Computed values

Q: What does PET-OMAD-S (machine-learned potential) give for sudburyite (palladium monoantimonide) (P6<sub>3</sub>/mmc) (at 1 GPa)?
A: The average volume per atom is 20.0 Å³/atom.
As measured, PdSb (P63/mmc) at ambient pressure has a volume of 20.10 Å³/atom (diffraction).

Q: What does LDA give for PbTiO3 (Pm-3m) (at 5 GPa)?
A: The average volume per atom is 11.5 Å³/atom.
Experiment gives PbTiO3 (P4mm) at ambient pressure a volume of 12.67 Å³/atom (158 K, diffraction).

Q: What does PET-MAD-S 1.6 (machine-learned potential) give for rhombohedral Hf<sub>2</sub>Zr<sub>2</sub>CN<sub>3</sub> (R-3m)?
A: The average volume per atom is 12.1 Å³/atom.

Q: What does LDA give for rhombohedral In<sub>2</sub>NSb (R3m)?
A: The average volume per atom is 23.1 Å³/atom.